Task: estimate the r2SCAN meta-GGA result for P substituting for C (site 2 of 2) in Ta4AlC3 (P63/mmc) (16.7% P).
Answer: unit-cell edge length a 3.131 Å, c-axis lattice parameter 25.12 Å, ⟨dNN⟩ (dopant site, 6-fold coordination) 2.562 Å and volume change per atom 4.335 %

Q: What does r2SCAN meta-GGA give for the Ge_As defect (site 3 of 3) in tetragonal La2Rh3NiAs4 (P-4m2) (6.25% Ge doping)?
A: The unit-cell edge length a is 4.353 Å, the c-axis lattice parameter is 9.710 Å and the volume change per atom is 0.071 %.

Task: estimate the DFT (PBEsol) result for a slab model of the (001) surface of La3Pt3P2 (with a thickness of about 8 Å, orientation given in the ordered crystal's own axes).
Answer: unit-cell edge length a 4.162 Å, cell parameter along the b axis 10.96 Å, average nearest-neighbor distance ⟨dNN⟩ 2.628 Å and thickness d from the bottommost to the topmost atom 5.632 Å

Q: What does r2SCAN meta-GGA give for the Al_Mn defect in defect chalcopyrite MnGa2Se4 (sublattice concentration 1/5)?
A: The unit-cell edge length a is 5.672 Å, the c-axis lattice parameter is 10.90 Å, the ⟨dNN⟩ (dopant site, 4-fold coordination) is 2.424 Å and the volume change per atom is -0.527 %.

Q: What does DFT (PBEsol) give for Ni2PbPtO6 (R3)?
A: The unit-cell edge length a is 5.234 Å and the c-axis lattice parameter is 13.91 Å.

Q: What does r2SCAN meta-GGA give for cubic HfZrZn4 (F-43m)?
A: The unit-cell edge length a is 7.313 Å.

Q: What does r2SCAN meta-GGA give for the Na_Sr defect in cubic Sr6TaO8 (Fm-3m) (sublattice concentration 1/12)?
A: The unit-cell edge length a is 10.11 Å, the ⟨dNN⟩ (dopant site, 6-fold coordination) is 2.604 Å and the volume change per atom is -1.996 %.

Q: What does r2SCAN meta-GGA give for SrRu2BGe2 (P4/mmm)?
A: The unit-cell edge length a is 4.178 Å and the c-axis lattice parameter is 5.684 Å.

Task: estimate the r²SCAN+D3(BJ) result for the Al_Sn defect (site 2 of 5) in orthorhombic Sn7ZnO8 (Amm2) (sublattice concentration 1/14).
Answer: unit-cell edge length a 3.626 Å, cell parameter along the b axis 7.740 Å, c-axis lattice parameter 18.92 Å, ⟨dNN⟩ (dopant site, 4-fold coordination) 1.807 Å and volume change per atom -3.415 %

Q: What does r2SCAN meta-GGA give for the Pb_In defect in trigonal In2Se (P-3m1) (sublattice concentration 1/18)?
A: The unit-cell edge length a is 4.178 Å, the c-axis lattice parameter is 5.534 Å, the ⟨dNN⟩ (dopant site, 6-fold coordination) is 3.163 Å and the volume change per atom is 0.732 %.

Task: estimate the r2SCAN meta-GGA result for tetragonal YbCu2Si2 (I4/mmm).
Answer: unit-cell edge length a 3.960 Å, c-axis lattice parameter 9.883 Å, mass per unit volume 7.635 g/cm³, average nearest-neighbor distance ⟨dNN⟩ 2.488 Å and shortest interatomic contact 2.333 Å
As measured, it has a = 3.923, c = 9.987 Å (ThCr2Si2 type, powder, 300 K, X-ray diffraction).

Q: What does DFT (PBEsol) give for a slab model of the (10-10) surface of Pt3GeBi5 (with a thickness of about 11 Å, orientation given in the ordered crystal's own axes)?
A: The unit-cell edge length a is 5.874 Å, the cell parameter along the b axis is 6.564 Å, the average nearest-neighbor distance ⟨dNN⟩ is 2.618 Å and the thickness d from the bottommost to the topmost atom is 9.536 Å.

Q: What does r2SCAN meta-GGA give for the As_P defect (5-fold site) in orthorhombic MoP2 (Cmc2_1) (4.17% As doping)?
A: The unit-cell edge length a is 3.166 Å, the cell parameter along the b axis is 11.22 Å, the c-axis lattice parameter is 5.018 Å, the mean nearest-neighbor distance dNN of the dopant site is 2.239 Å and the volume change per atom is 0.654 %.

Task: estimate the r2SCAN meta-GGA result for Br substituting for S in Ag2HgSiS2Se2 (C2) (1 in 8).
Answer: unit-cell edge length a 12.84 Å, cell parameter along the b axis 5.870 Å, c-axis lattice parameter 5.871 Å, mean nearest-neighbor distance dNN of the dopant site 2.306 Å and volume change per atom 3.429 %

Task: estimate the r2SCAN meta-GGA result for Pb substituting for Nb in delta′-NbN (P63/mmc) (1 in 18).
Answer: unit-cell edge length a 2.997 Å, c-axis lattice parameter 5.619 Å, ⟨dNN⟩ (dopant site, 6-fold coordination) 2.440 Å and volume change per atom 2.539 %

Task: estimate the r2SCAN meta-GGA result for the Zr_Ca defect in tetragonal SrCaSi4 (I-4m2) (sublattice concentration 1/5).
Answer: unit-cell edge length a 4.340 Å, c-axis lattice parameter 13.53 Å, ⟨dNN⟩ (dopant site, 12-fold coordination) 3.140 Å and volume change per atom -1.768 %

Task: estimate the r2SCAN meta-GGA result for the W_Mg defect in chalcopyrite MgGeP2 (12.5% W doping).
Answer: unit-cell edge length a 5.682 Å, c-axis lattice parameter 10.84 Å, ⟨dNN⟩ (dopant site, 4-fold coordination) 2.339 Å and volume change per atom -0.574 %

Q: What does r2SCAN meta-GGA give for Mg substituting for Ti in TiNb4WC4 (P-1) (1 in 4)?
A: The unit-cell edge length a is 3.136 Å, the cell parameter along the b axis is 5.428 Å, the c-axis lattice parameter is 7.596 Å, the ⟨dNN⟩ (dopant site, 6-fold coordination) is 2.246 Å and the volume change per atom is 0.407 %.

Q: What does r2SCAN meta-GGA give for monoclinic InSbF6 (C2/m)?
A: The unit-cell edge length a is 10.03 Å, the cell parameter along the b axis is 6.041 Å and the c-axis lattice parameter is 5.791 Å.

Q: What does DFT (PBEsol) give for orthorhombic CrAs2 (Pnn2)?
A: The unit-cell edge length a is 5.381 Å, the cell parameter along the b axis is 6.255 Å and the c-axis lattice parameter is 2.983 Å.

Task: estimate the r2SCAN meta-GGA result for the P_Se defect in trigonal Cd8SeTe7 (P3m1) (sublattice concentration 1/4).
Answer: unit-cell edge length a 4.583 Å, c-axis lattice parameter 30.17 Å, ⟨dNN⟩ (dopant site, 4-fold coordination) 2.539 Å and volume change per atom -0.452 %

Task: estimate the r2SCAN meta-GGA result for Hf substituting for Zr in K2SnZrSe4 (P2/m) (1 in 4).
Answer: unit-cell edge length a 7.377 Å, cell parameter along the b axis 4.099 Å, c-axis lattice parameter 7.826 Å, ⟨dNN⟩ (dopant site, 6-fold coordination) 2.717 Å and volume change per atom -0.202 %

Q: What does HSE06 hybrid DFT give for monoclinic RbAlS2 (C2/c)?
A: The unit-cell edge length a is 7.588 Å, the cell parameter along the b axis is 11.75 Å, the c-axis lattice parameter is 5.755 Å, the mass per unit volume is 2.507 g/cm³, the average nearest-neighbor distance ⟨dNN⟩ is 2.571 Å and the lattice angle β of the conventional cell is 114.2 °.

Q: What does r2SCAN meta-GGA give for monoclinic AgSn2As3 (Cc)?
A: The unit-cell edge length a is 7.377 Å, the cell parameter along the b axis is 12.91 Å and the c-axis lattice parameter is 7.398 Å.

Task: estimate the r2SCAN meta-GGA result for the Ni_Au defect in tetragonal Au2In (I4/mmm) (sublattice concentration 1/18).
Answer: unit-cell edge length a 3.690 Å, c-axis lattice parameter 8.410 Å, ⟨dNN⟩ (dopant site, 10-fold coordination) 2.846 Å and volume change per atom -1.814 %

Task: estimate the HSE06 hybrid DFT result for triclinic Cs2AuCuTeSe (P1).
Answer: unit-cell edge length a 5.526 Å, cell parameter along the b axis 5.664 Å, c-axis lattice parameter 8.605 Å, mass per unit volume 4.786 g/cm³ and average nearest-neighbor distance ⟨dNN⟩ 2.832 Å

Task: estimate the r2SCAN meta-GGA result for the Sc_Y defect in orthorhombic SrYCuS3 (Cmcm) (sublattice concentration 1/6).
Answer: unit-cell edge length a 3.916 Å, cell parameter along the b axis 13.00 Å, c-axis lattice parameter 10.17 Å, ⟨dNN⟩ (dopant site, 6-fold coordination) 2.637 Å and volume change per atom -1.038 %

Q: What does r2SCAN meta-GGA give for the Zn_Al defect in tetragonal Mo5RuAl2 (P-4m2) (sublattice concentration 1/8)?
A: The unit-cell edge length a is 4.910 Å, the c-axis lattice parameter is 4.937 Å, the ⟨dNN⟩ (dopant site, 12-fold coordination) is 2.746 Å and the volume change per atom is -0.228 %.

Task: estimate the r2SCAN meta-GGA result for rhombohedral V7Zn (R-3m).
Answer: unit-cell edge length a 8.540 Å and c-axis lattice parameter 10.11 Å

Task: estimate the r2SCAN meta-GGA result for monoclinic SrCa2Pt8Pd (C2/m).
Answer: unit-cell edge length a 9.390 Å, cell parameter along the b axis 5.421 Å and c-axis lattice parameter 9.323 Å

Task: estimate the r2SCAN meta-GGA result for the Al_Ga defect in tetragonal Ca3Pt4Ga4 (I-42m) (sublattice concentration 1/12).
Answer: unit-cell edge length a 7.700 Å, c-axis lattice parameter 7.697 Å, ⟨dNN⟩ (dopant site, 4-fold coordination) 2.460 Å and volume change per atom -0.034 %

Task: estimate the DFT (PBEsol) result for PrBi2O4Br (P4/mmm).
Answer: unit-cell edge length a 3.936 Å and c-axis lattice parameter 8.996 Å
Measurements on it find a = 3.938, c = 9.231 Å (diffraction).